At the rev-vdW-DF2 level, tetragonal TlPb2F5 (I4/mmm) (remark: without LO-TO splitting) shows a highest-frequency Γ mode without LO–TO splitting of 352 cm⁻¹.

At the MACE-MPA-0+D3(BJ) (machine-learned potential) level, KLiMg3O4 (Cm) (remark: without LO-TO splitting) shows a highest-frequency Γ mode without LO–TO splitting of 617 cm⁻¹.

According to hybrid DFT (HSE06), RuTi4Al5 (P4/mmm) (remark: without LO-TO splitting) has a highest-frequency Γ mode without LO–TO splitting of 373 cm⁻¹.

According to DFT-PBEsol, K3LuH2F4 (C2/m) (remark: without LO-TO splitting) has a highest-frequency Γ mode without LO–TO splitting of 1205 cm⁻¹.

According to DFT (LDA), tetragonal Rh2CoSi (I4/mmm) (remark: without LO-TO splitting) has a highest-frequency Γ mode without LO–TO splitting of 304 cm⁻¹.

At the MACE-MPA-0 (machine-learned potential) level, orthorhombic ScWNi (Imma) (remark: without LO-TO splitting) shows a highest-frequency Γ mode without LO–TO splitting of 188 cm⁻¹.

At the r²SCAN+D3(BJ) level, triclinic C7H10NO5P (P-1) (remark: without LO-TO splitting) shows a highest-frequency Γ mode without LO–TO splitting of 3239 cm⁻¹.

According to PET-OMat-S (machine-learned potential), tetragonal Sc2Ti2MoAl3 (I-4m2) (remark: without LO-TO splitting) has a highest-frequency Γ mode without LO–TO splitting of 339 cm⁻¹.

At the PET-OMat-S (machine-learned potential) level, monoclinic Nb6Si2BC (C2/m) (remark: without LO-TO splitting) shows a highest-frequency Γ mode without LO–TO splitting of 706 cm⁻¹.

At the DFT-PBEsol level, orthorhombic CoPd2 (Cmcm) (remark: without LO-TO splitting) shows a highest-frequency Γ mode without LO–TO splitting of 240 cm⁻¹.

According to DFT (LDA), trigonal ordered Cd0.5Hg0.5S0.5Te0.5 (P3m1) ((11-20)-plane biaxial strain: +1.5%, cell clamped out of plane) (remark: without LO-TO splitting) has a highest-frequency Γ mode without LO–TO splitting of 242 cm⁻¹.

According to PET-OMat-S (machine-learned potential), tetragonal Sc3Ag2Hg (P4/mmm) (remark: without LO-TO splitting) has a highest-frequency Γ mode without LO–TO splitting of 193 cm⁻¹.

At the MACE-MPA-0 (machine-learned potential) level, orthorhombic Mn2Fe2Pt3 (Imm2) (remark: without LO-TO splitting) shows a highest-frequency Γ mode without LO–TO splitting of 213 cm⁻¹.

According to MACE-MPA-0 (machine-learned potential), Cr2PdB2 (Immm) (remark: not the ground state; without LO-TO splitting) has a highest-frequency Γ mode without LO–TO splitting of 875 cm⁻¹.

According to DFT-PBEsol, tetragonal CaLaMg (I4mm) (remark: without LO-TO splitting) has a highest-frequency Γ mode without LO–TO splitting of 194 cm⁻¹.

At the SevenNet-0 (machine-learned potential) level, tetragonal Na3SeO4F (I4/mcm) (remark: without LO-TO splitting) shows a highest-frequency Γ mode without LO–TO splitting of 861 cm⁻¹.

According to PET-OMat-S (machine-learned potential), rhombohedral RuCuO3 (R-3) (remark: without LO-TO splitting) has a highest-frequency Γ mode without LO–TO splitting of 542 cm⁻¹.

According to DFT (r2SCAN), Fe2Co2In (R-3m) (remark: without LO-TO splitting) has a highest-frequency Γ mode without LO–TO splitting of 257 cm⁻¹.

According to DFT-PBEsol, BaSrCa4P2Bi2 (I4mm) (remark: without LO-TO splitting) has a highest-frequency Γ mode without LO–TO splitting of 335 cm⁻¹.

According to MACE-MPA-0 (machine-learned potential), tetragonal AgCu3In3 (I4mm) (remark: without LO-TO splitting) has a highest-frequency Γ mode without LO–TO splitting of 160 cm⁻¹.

According to rVV10, monoclinic SnReS4 (C2/m) (remark: without LO-TO splitting) has a highest-frequency Γ mode without LO–TO splitting of 336 cm⁻¹.

At the DFT-PBEsol level, tetragonal Mo2NiCo (P4/mmm) (remark: doubtful; without LO-TO splitting) shows a highest-frequency Γ mode without LO–TO splitting of 250 cm⁻¹.

At the SevenNet-0 (machine-learned potential) level, Pd4FeNi4 (I4/mmm) (remark: without LO-TO splitting) shows a highest-frequency Γ mode without LO–TO splitting of 214 cm⁻¹.

According to MACE-MPA-0 (machine-learned potential), trigonal RbAgRuCl6 (P312) (remark: without LO-TO splitting) has a highest-frequency Γ mode without LO–TO splitting of 303 cm⁻¹.

At the DFT-PBEsol level, tetragonal magnesium molybdate (I41/a) (remark: without LO-TO splitting) shows a highest-frequency Γ mode without LO–TO splitting of 857 cm⁻¹.

According to DFT-PBEsol, tetragonal MnAgTl2Te4 (I-42m) (remark: without LO-TO splitting) has a highest-frequency Γ mode without LO–TO splitting of 210 cm⁻¹.

At the MACE-MPA-0 (machine-learned potential) level, tetragonal ordered ScAs0.5Sb0.5 (P4/mmm) (remark: without LO-TO splitting) shows a highest-frequency Γ mode without LO–TO splitting of 251 cm⁻¹.

At the DFT-PBEsol level, YInMn2O7 (Imma) (remark: without LO-TO splitting) shows a highest-frequency Γ mode without LO–TO splitting of 714 cm⁻¹.

At the HSE06+D3(BJ) level, tetragonal BaRuAs (P4/nmm) (remark: without LO-TO splitting) shows a highest-frequency Γ mode without LO–TO splitting of 293 cm⁻¹.

At the r²SCAN+D3(BJ) level, triclinic C16H10ZnN4O2 (P-1) (under an applied pressure of 3 GPa) (remark: without LO-TO splitting) shows a highest-frequency Γ mode without LO–TO splitting of 3238 cm⁻¹.

As measured, CH4N2S (Pnma) has a highest zone-centre phonon of 3377 cm⁻¹ (powder, FTIR transmission). At the r²SCAN+D3(BJ) level, thiourea (thiocarbamide) (Pnma) (remark: without LO-TO splitting) shows a highest-frequency Γ mode without LO–TO splitting of 3560 cm⁻¹.

According to MACE-MPA-0 (machine-learned potential), Zn2Hg2SeTe3 (P3m1) (remark: without LO-TO splitting) has a highest-frequency Γ mode without LO–TO splitting of 175 cm⁻¹.